DFT results

At the HSE06@PBE level, Nb₂O₅ (niobium pentoxide) (Pmmn) shows a calculated band gap of 4.08 eV. In experiments on Nb2O5 (orthorhombic, Pbam), the band gap is 3.5 eV. According to r2SCAN, a (110)-oriented VMoNi₄ surface (C2/m) (4.9 Å slab) has a calculated band gap of 0.00 eV. At the PBEsol level, Ca₂CuO₂Cl₂ (calcium copper oxychloride) (I4/mmm) shows a calculated band gap of 0.00 eV. In the lab, it shows an optical gap of 2.04 eV (charge-transfer peak in steady-state reflectivity at room temperature). According to LDA, B2 nickel monoaluminide has a calculated band gap of 0.00 eV. In experiments on it, the band gap is 0 eV (CsCl structure, metallic, no gap). At the PBE+D3(BJ) level, a sheet of In2Ga4SeS5 (Cm) (1 layer) shows a calculated band gap of 1.86 eV. At the r2SCAN level, Li₂NbVF₆ (R3) (remark: doubtful: the cells may be in different spin or electronic states, so their differences needn't come from the stated change) shows a calculated band gap of 0.48 eV. According to HSE03, CuAu-ordered Ga₂SbAs (P4̄m2) has a calculated band gap of 0.23 eV. In experiments on GaAs0.5Sb0.5 (alloy, F-43m), the band gap is 0.81 eV. According to HSE06, Bi7SbTe12 (R3m) has a calculated band gap of 0.51 eV. At the HSE06 level, Mg₄TeSe₃ (R3m) shows a calculated band gap of 2.37 eV. At the HSE06@PBE level, the (110) surface of cubic SrF2 (Fm-3m) (6.1 Å film) shows a calculated band gap of 7.23 eV. According to PW91, the (001) surface of tetragonal WSi2 (I4/mmm) (15.7 Å film) has a calculated band gap of 0.00 eV. When WSi2 (hexagonal, P6222) is measured, the band gap is 0.4 eV (film, thermal gap from intrinsic region above 800 K, metastable phase, sheet resistivity vs temperature). According to SCAN, Ti₄N₄SO (Cm) has a calculated band gap of 2.11 eV. At the PBE level, a sheet of SnBi2Se2Te2 (R3m) (1 layer) shows a calculated band gap of 0.18 eV. According to PBE, GeSi₂N₄ (Pm) has a calculated band gap of 3.72 eV. At the PBE level, an isolated sheet of YCI (C2/m) (2-layer stack) shows a calculated band gap of 0.00 eV. When bulk YCI (C2/m) is measured, the band gap is 0 eV (a metal, no gap). According to HSE06@PBE, 1T-tin diselenide (P3̄m1) has a calculated band gap of 0.92 eV. In the lab, SnSe2 (P-3m1) shows a band gap of 1.0 eV (1T layered hexagonal (trigonal), optical absorption). At the HSE06@PBE level, a (112̄0)-oriented TlBiSeTe surface (R3m) (8.7 Å slab) shows a calculated band gap of 1.35 eV. According to GW (G0W0 from PBE), BaSb₂O₆ (barium antimonate) (P3̄1m) has a calculated band gap of 4.74 eV. At the HSE06@PBE level, an isolated sheet of As₂S₃ (arsenic trisulfide) (P2₁/c) (2-layer stack) shows a calculated band gap of 2.55 eV. In the lab, bulk As2S3 (monoclinic alpha (orpiment), P21/c) shows a band gap of 2.7 eV (optical absorption). According to PBEsol, a (001)-oriented Al₂Cu surface (C2/m) (9.0 Å slab) has a calculated band gap of 0.00 eV. Experimentally, bulk Al2Cu (Al2Cu type, I4/mcm) has a band gap of 0 eV (a metal, no gap). According to LDA, L10 AgPd has a calculated band gap of 0.00 eV. At the HSEsol level, the (100) surface of Cs2LiVS4 (Fddd) (7.3 Å film) (remark: doubtful: the gap is so narrow that the bands may be crossed or inverted) shows a calculated band gap of 0.14 eV. According to HSE06@PBE, a sheet of As2Sb2SeTe4S has a calculated band gap of 0.93 eV. According to HSE06@PBE, the (112̄0) surface plane of YAlO₃ (yttrium orthoaluminate) (R3̄c) (10.5 Å slab) has a calculated band gap of 5.80 eV. At the LDA level, a thin film exposing the (100) face of K₅Ba₂Sb₃ (≈9-Å-thick layer with the outermost K substituted by Rb, indices in the ordered crystal's lattice basis) shows a calculated band gap of 0.00 eV. According to revPBE, CsRbSnF₆ (P3m1) has a calculated band gap of 5.58 eV. According to PBE, a (010)-oriented MgZn₃O₄ surface (Amm2) (7.9 Å slab) (remark: doubtful: the gap is so narrow that the bands may be crossed or inverted) has a calculated band gap of 0.07 eV. Experimentally, Mg0.25Zn0.75O (alloy, wurtzite, P63mc) has a band gap of 3.8 eV (film, 300 K, optical absorption). At the PBEsol level, a (112̄0)-oriented HfMoN₂ surface (P6̄m2) (5.9 Å slab) shows a calculated band gap of 0.00 eV. According to PBEsol, a (100)-oriented LaScAl₂O₆ surface (Imm2) (5.3 Å slab) (remark: doubtful: the cells may differ in a second way, such as a distortion that only some of them made, so their differences needn't come from the stated change) has a calculated band gap of 3.17 eV. According to HSE06@PBE, a (010)-oriented Na₂Zn₂S₃ surface (P2₁/c) (10.6 Å slab) has a calculated band gap of 3.46 eV. Experiment gives bulk Na2Zn2S3 (C2/c) a band gap of 3.6 eV (powder, diffuse reflectance). At the PBE+D3(BJ) level, HfSnSe₄ (C2/m) shows a calculated band gap of 0.32 eV. According to HSE06@PBE, a (112̄0)-oriented CdHgZn₂S₄ surface (P3m1) (5.9 Å slab) has a calculated band gap of 3.02 eV.